{"formula": "CdNb2Se6", "sg": "P42/mnm", "xc": "DFT-PBEsol", "density of electronic states g(E) within roughly 0.4 eV on either side of the Fermi level [states/eV per atom]": 0.395}
{"formula": "silver tantalum oxide Ag2Ta8O21", "sg": "C2/m, monoclinic", "xc": "DFT-PBEsol", "calculated minimum direct energy gap [eV]": 2.257}
{"formula": "magnesium cobalt oxide MgCo2O3", "sg": "Imm2, orthorhombic", "xc": "DFT-PBE", "remark": "not the ground state", "total magnetic moment per atom [μB per atom]": 1.00}
{"formula": "aluminum bismuth oxide AlBiO4", "sg": "I-4, tetragonal", "xc": "DFT-PBEsol", "mean atomic volume [Å3/atom]": 19.5}
{"formula": "B4N3P", "sg": "Cm, monoclinic", "xc": "DFT-PBEsol", "harmonic average of the effective mass of holes over crystal directions [m₀]": 0.339}
{"formula": "NbSiC2", "sg": "P3m1, trigonal", "case": "-0.8% biaxial strain in the (0001) plane", "xc": "DFT-PBEsol", "density of electronic states g(E) within roughly 0.2 eV on either side of the Fermi level [states/eV per atom]": 0.266}
{"formula": "wurtzite Si0.5Ge0.5", "sg": "P6_3mc, hexagonal", "case": "+2.4% uniaxial strain along [11-20]", "xc": "Tersoff (force field)", "remark": "without LO-TO splitting", "maximum zone-center phonon frequency (no LO-TO splitting) [cm-1]": 443, "expt.": "Si0.5Ge0.5 (diamond-type random alloy, Fd-3m): highest zone-centre phonon = 490 cm⁻¹ (film, 300 K, Raman scattering)"}
{"formula": "HgZnSSe", "sg": "P3m1, trigonal", "xc": "vdW-DF2", "remark": "without LO-TO splitting", "maximum zone-center phonon frequency (no LO-TO splitting) [cm-1]": 259}
{"formula": "ordered MoS0.5Se1.5", "sg": "P3m1, trigonal", "xc": "PBE+D3(BJ)", "length of lattice vector a [Å]": 3.245, "length of lattice vector c [Å]": 12.57, "crystallographic density Dx [g/cc]": 6.677, "mean distance to the closest neighbouring atom [Å]": 2.486}
{"formula": "lanthanum yttriate (LaYO3)", "sg": "Cm, monoclinic", "xc": "MACE-MPA-0 (machine-learned potential)", "mean atomic volume [Å3/atom]": 15.5}
{"formula": "silver indium bismuth oxide Ag5InBiO6", "sg": "P312, trigonal", "xc": "MACE-MPA-0 (machine-learned potential)", "bulk elastic modulus [GPa]": 79}
{"formula": "lonsdaleite germanium", "case": "+0.8% uniaxial strain along [11-20]", "xc": "DFT-PBE", "calculated E_gap [eV]": 0.00}
{"formula": "intermetallic GaIn2", "sg": "P-3m1, trigonal", "xc": "DFT-PBEsol", "lowest q = 0 optical phonon frequency ν_opt (minus sign if imaginary) [cm-1]": 22.11}
{"formula": "hafnium tantalum aluminum carbide HfTaAlC", "sg": "P-3m1, trigonal", "case": "P-3m1 order with 17% unlike pairs", "xc": "DFT-PBE", "remark": "doubtful", "relative energy vs. the P-3m1 ordering with 0% heteroatomic pairs [meV/atom]": -15.78}
{"formula": "ordered Sc0.5Ga0.5N", "sg": "Pna2_1, orthorhombic", "xc": "rev-vdW-DF2", "calculated E_gap [eV]": 3.12}
{"formula": "SnSi7", "sg": "P-43m", "case": "+0.5% uniaxial strain along [110]", "xc": "PET-OMat-S (machine-learned potential)", "lowest q = 0 optical phonon frequency ν_opt (minus sign if imaginary) [cm-1]": 98.30}
{"formula": "BiAlO3", "sg": "R-3c", "case": "at 2 GPa", "xc": "PET-MAD-S 1.6 (machine-learned potential)", "mean atomic volume [Å3/atom]": 10.6}
{"formula": "ordered PbS0.5Se0.5", "sg": "P4/nmm, tetragonal", "xc": "rev-vdW-DF2", "calculated E_gap [eV]": 0.33, "expt.": "PbS0.5Se0.5 (alloy, Fm-3m): band gap = 0.33 eV (300 K)"}
{"formula": "B1 yttrium monoarsenide", "xc": "DFT-PBEsol", "crystallographic density Dx [g/cc]": 5.728, "mean distance to the closest neighbouring atom [Å]": 2.874, "length of lattice vector a [Å]": 5.749, "average of the 6 shortest interatomic distances from the As site [Å]": 2.874, "expt.": "density = 5.59 g/cm³ (298 K), a = 5.786 Å (NaCl type)"}
{"formula": "tetragonal BaTiO3", "sg": "P4mm", "case": "+2% uniaxial strain along [100]", "xc": "DFT-HSE06", "calculated E_gap [eV]": 3.28, "expt.": "unstrained BaTiO3 (tetragonal, P4mm): band gap = 3.26 eV (298 K)"}
{"formula": "Hf2N2O", "sg": "I4/mmm", "xc": "DFT-PBEsol", "remark": "doubtful", "electron band mass [m₀]": 0.31}
{"formula": "ZnSnPAs", "sg": "Pmm2, orthorhombic", "case": "+1% uniaxial strain along [010]", "xc": "DFT-PBE", "distance from As to its farthest first-shell neighbor [Å]": 2.645, "average strain perpendicular to the loading direction [%]": -0.246}
{"formula": "SnSi2Ge3", "sg": "C222_1, orthorhombic", "xc": "DFT-PBEsol", "mean atomic volume [Å3/atom]": 23.5}
{"formula": "Cd4SSe2Te", "sg": "Pm, monoclinic", "case": "+2.25% biaxial strain in the (010) plane", "xc": "DFT-PBEsol", "ΔE vs. the undeformed cell [meV/atom]": 6.414, "average in-plane normal stress (+ tensile, − compressive) [GPa]": 1.630}